Simulation summary

Task: estimate the hybrid DFT (HSE06) result for Ba2SeH2 [P-3m1] (at 2 GPa).
Answer: calculated direct band gap 3.193 eV

Task: estimate the r2SCAN+D3(BJ)-ATM+SOC result for Mg2La4TlGaN2 [I4/mmm].
Answer: cell volume per atom 23.1 Å^3/atom

Q: What does r2SCAN+D3(BJ) give for rhombohedral In5Ga2Sb3As4 [R3m, No. 160] (ε_[0001] = -3.6%, uniaxial)?
A: The strain-induced change in total energy is 11.24 meV per atom and the uniaxial tensile stress (negative in compression) is -3.345 GPa.

Task: estimate the hybrid DFT (HSE06) result for orthorhombic Zr2RhP [Amm2, No. 38] (remark: without LO-TO splitting).
Answer: highest optical phonon frequency at Γ 337 1/cm

Q: What does DFT (LDA) give for Ruddlesden-Popper Sr2TiO4 [I4/mmm]?
A: The average high-frequency dielectric constant is 5.034, the directionally averaged long-wavelength refractive index is 2.244 and the optical anisotropy Δn (ne − no) is -0.075.
Measurements on Sr2TiO4 (I4/mmm) find an electronic permittivity of 4.5 (powder, infrared reflectivity fit).

Task: estimate the DFT (PBEsol) result for Mg3Hf2TiIr3Ga3 [Imm2] (+2.4% biaxial strain in the (001) plane) (remark: without LO-TO splitting).
Answer: highest optical phonon frequency at Γ 352 1/cm

Q: What does DFT (r2SCAN) give for Ta2WNb2 [I4mm]?
A: The heat of formation is -0.02 eV atom⁻¹.

Q: What does r2SCAN+rVV10 give for CdZnHg2SeTe3 [Cm] (remark: doubtful: it includes the strain energy of another functional's geometry)?
A: The heat of formation is -0.36 eV atom⁻¹.

Q: What does DFT (r2SCAN) give for V2Fe [P-3m1] (on the lattice of V2Ru)?
A: The mean nearest-neighbour (NN) spacing is 2.550 angstrom and the mean distance between the iron site and the 8 closest atoms is 2.578 angstrom.

Q: What does DFT (PBEsol) give for tetragonal Cs2CaMgSb2 [P-4m2, No. 115]?
A: The hole effective mass (harmonic mean over directions) is 0.816 m_e, the modulus of rigidity (Hill average) is 10.82 GPa, the Young's modulus (Voigt–Reuss–Hill average) is 27.36 GPa, the stiffness matrix element C11 is 40.70 GPa and the stiffness matrix element C12 is 9.16 GPa.

Q: What does hybrid DFT (HSE06) give for tetragonal NiRu [P4/mmm, No. 123]?
A: The density of electronic states g(E) within roughly 0.2 eV on either side of the Fermi level is 0.730 states/eV per atom and the mean Fermi speed is 6.023 10⁵ m/s.

Q: What does DFT (r2SCAN) give for Al2Ga2P2AsSb [Pmm2]?
A: The cell volume per atom is 23.0 Å^3/atom.